| Formula | Symmetry | Functional | Remark | net spin moment [μB/atom] | experiment |
|---|---|---|---|---|---|
| Sr2ZnGe2OS6 | P-421m, tetragonal | r2SCAN | - | 0.00 | - |
| LaRe4Al8 | I4/mmm, tetragonal | PBE | - | 0.00 | - |
| Mo4Sn | P4/nmm, tetragonal | r2SCAN | - | 0.00 | - |
| Ac2CoRu3B4 | C2 | r2SCAN | - | 0.00 | - |
| ZrGaSi2 | Cmcm, orthorhombic | r2SCAN | - | 0.00 | - |
| NaSrBi2O6 | Pmc21 | r2SCAN | - | 0.00 | - |
| ThNiAl | P-62m, hexagonal | r2SCAN | - | 0.00 | - |
| NdAsO4 (neodymium arsenate) | P6222, hexagonal | r2SCAN | 4f moments left out | 0.00 | - |
| Cs2Li5Pt10 | Amm2, orthorhombic | PBE | - | 0.00 | - |
| MgNi2 | P63/mmc, hexagonal | r2SCAN | - | 0.24 | - |
| Ga5Ge3Te4 | Pmn21 | r²SCAN+rVV10 | - | 0.00 | - |
| ThGa2 | P6/mmm | PBE | - | 0.00 | - |
| Cs2Nb2B2O9 | Cm, monoclinic | r2SCAN | - | 0.00 | - |
| Ca5Au3 | I4/mcm, tetragonal | PBE | - | 0.00 | - |
| Sr2Ta3N6 | C2/m, monoclinic | PBE | - | 0.00 | - |
| Au3InBi | Pm, monoclinic | r²SCAN+rVV10 | - | 0.00 | - |
| EuCd2As2 | P-3m1 | r²SCAN+rVV10 | the magnetic order is undecided | 1.40 | saturation moment per atom = 1.4 μB (trigonal layered, 4 K, magnetometry) |
| Ba3BN3 | P4/mmm, tetragonal | r2SCAN | - | 0.00 | - |
| Pt3Ga2Al4 | P4/mbm, tetragonal | r2SCAN | - | 0.00 | - |
| Rh3In3Sn4 | Im-3m | r2SCAN | - | 0.00 | - |
| HfSi3 | Cmcm | PBEsol | - | 0.00 | - |
| Hf2Pb2B | P-3m1 | r2SCAN | - | 0.00 | - |
| Co3P4 | C2/m, monoclinic | r2SCAN | - | 0.00 | - |
| Ni6InSb | P4/mmm, tetragonal | r2SCAN | the magnetic order is undecided | 0.07 | - |